Calculated properties

When rhombohedral zirconium(IV) nitride (R-3m) is calculated with DFT (r2SCAN), the shear modulus is 77.3 GPa, the Young's modulus is 207 GPa, the Poisson ratio is 0.34, the density is 6.35 g/cm³, the hydrostatic bulk modulus is 208 GPa and the universal anisotropy index is 5.0. Measurements on Zr3N4 (I-43d) find a bulk modulus of 213 GPa (equation of state). Measurements on Zr3N4 (Pnma) find a Young's modulus of 171.5 GPa (film, mean of five paired hardness and modulus readings). Measurements on Zr3N4 (cubic (c-Zr3N4), I-43d) find a density of 7.15 g/cm³.

We ran DFT (r2SCAN) on tetragonal lanthanum rhodium gold silicide LaRhAuSi<sub>2</sub> (I-4m2) and found that its shear modulus is 50.5 GPa, its Young's modulus is 134 GPa, its Poisson ratio is 0.33, its density is 8.89 g/cm³, its hydrostatic bulk modulus is 129 GPa and its universal anisotropy index is 0.93.

When hexagonal CuSc<sub>4</sub>C<sub>2</sub>S (P-6m2) is calculated with DFT (r2SCAN), the shear modulus is 54.6 GPa, the Young's modulus is 141 GPa, the Poisson ratio is 0.29, the density is 3.99 g/cm³, the hydrostatic bulk modulus is 113 GPa and the universal anisotropy index is 0.52.

We ran DFT (r2SCAN) on tetragonal ordered Hf<sub>0.5</sub>Ti<sub>0.5</sub>PdCuAl (P-4m2) and found that its shear modulus is 46.4 GPa, its Young's modulus is 127 GPa, its Poisson ratio is 0.37, its density is 8.65 g/cm³, its hydrostatic bulk modulus is 160 GPa and its universal anisotropy index is 2.3.